Simulation summary

Task: estimate the r2SCAN+rVV10 result for Na2Nb3Tc3Te6 (P31).
Answer: formation energy -0.62 eV/atom

Task: estimate the r2SCAN+rVV10 result for BBiMoO6 (P21).
Answer: density 6.03 g/cm³, energy above competing phases 38 meV/atom and cohesive energy 5.61 eV/atom

Q: What does an optimally tuned hybrid give for Li2NO2P (Cmc21)?
A: The computed band gap is 9.16 eV.

Q: What does r²SCAN give for CrOs4Ti2W (I4/mmm)?
A: The bulk modulus is 286 GPa.

Q: What does r²SCAN give for B2CoMn (Pmc21)?
A: The density is 7.01 g/cm³, the cohesive energy is 5.40 eV/atom and the states at Fermi level is 0.393 per eV per atom.

Q: What does r²SCAN give for Cs2Cu3Si3P6 (R32)?
A: The net magnetic moment is 0.00 μB/atom.

Q: What does GGA-PBE give for GeI2La2 (R-3m)?
A: The formation energy is -1.30 eV/atom.

Task: estimate the r2SCAN+rVV10 result for O3RbTa (R-3).
Answer: net magnetic moment 0.00 μB/atom

Task: estimate the HISS result for In2MgPo4 (I-4).
Answer: computed band gap by HISS 1.12 eV and computed excess of the least direct gap over the band gap by HISS 0.00 eV

Task: estimate the r²SCAN result for Ca3Gd2Nb5N10 (R-3m) (remark: the magnetic order is undecided).
Answer: net magnetic moment 0.67 μB/atom

Q: What does r²SCAN give for AsCaCo2Si (P4/mmm)?
A: The bulk modulus is 98 GPa.

Q: What does PBEsol, Reuss's bound at 300 K give for BaCaCl4 (C2/c)?
A: The Reuss bulk modulus at 300 K by PBEsol is 26 GPa.

Task: estimate the r2SCAN+rVV10 result for CdC2O4 (I41/amd).
Answer: volume 11.7 Å³/atom
In the lab, CdC2O4 (P21/c) shows a volume of 11.66 Å³/atom (293 K, diffraction).

Q: What does r2SCAN+U give for CoNa2O4Ru (P2/m) (remark: the magnetic order is undecided)?
A: The largest atomic moment is 2.55 μB, the magnetisation is 0.00 T and the lead of parallel spins over the best other order is -22 meV per magnetic atom.

Task: estimate the r2SCAN+U result for BaFeAlO4 (C2).
Answer: volume 15.7 Å³/atom

Task: estimate the r²SCAN result for Ca2NiSi2 (Cmcm).
Answer: density 3.05 g/cm³, energy above competing phases 63 meV/atom, cohesive energy 4.18 eV/atom and states at Fermi level 0.49 per eV per atom

Q: What does r²SCAN give for O6PaRa2Sb (R-3)?
A: The volume is 17.6 Å³/atom.

Q: What does HSEsol give for Cl3LuSc (C2/m)?
A: The computed least direct gap is 1.46 eV, the density is 4.42 g/cm³ and the energy above competing phases is -14 meV/atom.

Task: estimate the r2SCAN+U result for Cs2TlNiO4 (I-4).
Answer: volume 19.8 Å³/atom

Q: What does the free ion's multiplets give for antiperovskite AlCSm3?
A: The free f ion's effective moment at 300 K is 1.6 μB.

Q: What does r²SCAN give for double perovskite Ba2O6SbY?
A: The formation energy is -2.95 eV/atom.

Q: What does HSE give for CrF6MgRb2 (P4/mmm)?
A: The narrowing of the HSE06 gap on aligning the spins is 1.41 eV and the HSE06 gap with parallel spins is 2.25 eV.

Task: estimate the G0W0 with the Bethe-Salpeter equation (from r2SCAN) result for InLiMo3O8 (P3m1).
Answer: computed optical gap by G0W0 and the Bethe-Salpeter equation 1.97 eV, energy of the lowest direct exciton by G0W0 and the Bethe-Salpeter equation 1.97 eV and computed binding energy of the exciton that the optical gap counts 0.72 eV

Q: What does r²SCAN give for FeSb6Th2Y (C2)?
A: The density is 8.08 g/cm³, the cohesive energy is 4.37 eV/atom and the states at Fermi level is 0.376 per eV per atom.